Simulation summary

InSiS3 (P-31m), +1% equibiaxial strain in (0001), other strain components zero / HSE06+D3 / theoretical minimum direct band gap: 2.933 eV / energy difference ΔE with respect to the unstrained lattice: 2.099 meV per atom / direction-averaged in-plane stress σip (positive for tension): 1.566 GPa
AlGa2PO7 (Cm) / r²SCAN+D3(BJ) / theoretical minimum direct band gap: 4.842 eV
GaAl4N5 (I4/m) / evGW0@r²SCAN / theoretical minimum direct band gap: 5.732 eV
PdGeS4 (P2/m) / HSE / theoretical minimum direct band gap: 1.505 eV
Hg3Zn5S5Se3 (P3m1) / sX-LDA / theoretical minimum direct band gap: 0.481 eV
Co2NiSi3P6 (C2), +2.4% biaxial strain in the (010) plane, other dimensions held / HSE (remark: doubtful) / theoretical minimum direct band gap: 0.512 eV
BaPb2S3 (Immm) / GGA-PBEsol / theoretical minimum direct band gap: 1.550 eV
Mg3N2 (P63/mmc) / SG4 / theoretical minimum direct band gap: 1.246 eV; vs experiment: Mg3N2 (Ia-3): band gap = 2.8 eV
ScAl3N4 (Amm2), at 5 GPa / HSE / theoretical minimum direct band gap: 4.433 eV
CaZn2P2 (P-3m1), +3% biaxial strain in the (0001) plane / GGA-PBEsol / theoretical minimum direct band gap: 0.534 eV
InGaY4P6 (Cm) / HISS / theoretical minimum direct band gap: 0.668 eV
BeZnGeSiAs4 (I-4) / HSE / theoretical minimum direct band gap: 1.815 eV / orientationally averaged effective hole mass (harmonic average): 0.196 m₀ / G_Hill: 52.36 GPa / E_VRH: 127.9 GPa / elastic constant C11: 126.3 GPa / elastic constant C12: 50.91 GPa
O (Cmcm), at 6 GPa / vdW-DF-cx / theoretical minimum direct band gap: 0.961 eV
In2ZrF6 (C2/m), uniaxially strained by +2% along [100], zero transverse strain / HISS / theoretical minimum direct band gap: 4.131 eV
KIrSe2 (R3m) / HSE / theoretical minimum direct band gap: 2.080 eV / orientationally averaged effective hole mass (harmonic average): 0.993 m₀
InSb, +2% equibiaxial strain in (001) / TASK (remark: doubtful: the gap is so narrow that the bands may be crossed or inverted) / theoretical minimum direct band gap: 0.103 eV; vs experiment: unstrained InSb (sphalerite, F-43m): band gap = 0.18 eV (at Γ)
Pb4SSeTe2 (R3m), at 3 GPa / sX-LDA / theoretical minimum direct band gap: 0.590 eV
LaYO3 (P3m1), -2.25% equibiaxial strain in (0001) / GGA-PBEsol / theoretical minimum direct band gap: 4.412 eV
ZrSe2 (R-3m) / DD-PBE0 / theoretical minimum direct band gap: 1.546 eV; vs experiment: ZrSe2 (P-3m1): smallest direct gap = 1.61 eV
BiSeBr (P63mc) / HSE06+D3(BJ) / theoretical minimum direct band gap: 1.927 eV; vs experiment: BiSeBr (Pnma): smallest direct gap = 1.54 eV (film, room-temperature photoluminescence peak)
Te4Sb3AsBr4 (Cm), keeping the Te4Sb3AsI4 lattice / DSH / theoretical minimum direct band gap: 1.490 eV
Ga4Al4TeSe7 (P3m1) / r²SCAN+D3(BJ) / theoretical minimum direct band gap: 1.512 eV
Na2PbCdCl6 (R3), under uniaxial strain of +0.5% in the [1-100] direction / PBEsol+D3 / theoretical minimum direct band gap: 3.648 eV
NaCuC2 (P4/mmm), under uniaxial strain of -1% in the [100] direction / mBEEF / theoretical minimum direct band gap: 1.492 eV